DFT results

Bi7 Fe1 Sb24 Se48 in Cm, No. 8
functional: r2SCAN+rVV10
calculated energy band gap: 0.41 eV

Ag1 Na2 Sb1 in Cmcm, No. 63
functional: r2SCAN+rVV10
calculated energy band gap: 0.83 eV

tetragonal BaGd$_{2}$Mn$_{2}$O$_{7}$ in P4$_{2}$/mnm, No. 136
functional: hybrid DFT (HSE06)
calculated energy band gap: 0.00 eV

Li1 N1 Zn1 in F$\bar{4}$3m, No. 216
functional: hybrid DFT (HSE06)
calculated energy band gap: 1.95 eV
observed: band gap 1.98 eV (photoacoustic spectroscopy)

Mg2 Pd3 Sb1 in P$\bar{3}$m1, No. 164
functional: DFT (r2SCAN)
calculated energy band gap: 0.00 eV

Cs3Mn2Br7 in I4/mmm
functional: hybrid DFT (HSE06)
calculated energy band gap: 4.44 eV

In3AlAs4 in I-42m
functional: hybrid DFT (HSE06)
calculated energy band gap: 1.02 eV

antiperovskite Ca3TlN
functional: DFT (r2SCAN)
calculated energy band gap: 0.00 eV

6H-SiC
functional: hybrid DFT (HSE06)
calculated energy band gap: 2.92 eV
observed: band gap 3.02 eV (6H)

K1 Nb4 O6 in P4/mmm, No. 123
functional: DFT (r2SCAN)
calculated energy band gap: 0.00 eV

O5 Si1 Y2 in C2/c, No. 15
functional: DD-RSH-CAM with spin-orbit coupling
calculated energy band gap: 8.14 eV

Ag2 Hg1 Pb1 Se3 Te1 in Cm, No. 8
functional: hybrid DFT (HSE06)
calculated energy band gap: 0.00 eV

YSbOS2 in P4/nmm
functional: hybrid DFT (HSE06)
calculated energy band gap: 0.20 eV

Be1 Cd1 Ge2 Sb4 in I$\bar{4}$, No. 82
functional: DFT (r2SCAN)
calculated energy band gap: 0.15 eV

ordered BeSiAs$_{1.5}$P$_{0.5}$ in C2, No. 5
functional: hybrid DFT (HSE06)
calculated energy band gap: 1.58 eV

Bi3 La7 N2 in I4/mmm, No. 139
functional: r2SCAN+rVV10
calculated energy band gap: 0.00 eV

Cu2 Hg1 In2 S5 in Cm, No. 8
functional: DFT (r2SCAN)
calculated energy band gap: 0.00 eV

B8 F32 Ga7 Ru1 in P1, No. 1
functional: r2SCAN0
calculated energy band gap: 4.06 eV

Cl1 I1 Pt1 in R$\bar{3}$m, No. 166
functional: hybrid DFT (HSE06)
calculated energy band gap: 2.06 eV

CuAlSnSe4 in I-4
functional: DFT (r2SCAN)
calculated energy band gap: 0.94 eV
observed: CuAlSnSe4 (tetragonal): band gap 1.9 eV

C4 Hf1 Zr4 in C2/m, No. 12
functional: DFT (r2SCAN)
calculated energy band gap: 0.00 eV

Ca1 F4 Sb2 Se2 in I4/mmm, No. 139
functional: DFT (r2SCAN)
calculated energy band gap: 1.37 eV

P2 S6 Zn2 in R$\bar{3}$, No. 148
functional: G0W0 with spin-orbit coupling
calculated energy band gap: 3.54 eV
observed: P2 S6 Zn2 (C2/m): band gap 3.3 eV (optical absorption)

O15 Sr5 Ta4 in P$\bar{3}$m1, No. 164
functional: DD-r2SCANH with spin-orbit coupling
calculated energy band gap: 5.31 eV
observed: band gap 4.51 eV (powder, optical absorption)